rVV10 gives Cd₂Cl₂F₄InTl in I4mm, tetragonal a bulk modulus K of 38 GPa.
rVV10 predicts that S₂Sn in R3̄m, rhombohedral ((0001) biaxial strain, ε∥ = +1.6%, ε⊥ = 0) (remark: without LO-TO splitting) has a maximum zone-center phonon frequency (no LO-TO splitting) of 318 cm^-1. When unstrained S2Sn (P-3m1) is measured, the highest zone-centre phonon is 339 cm⁻¹ (single crystal, room-temperature far-infrared reflectivity).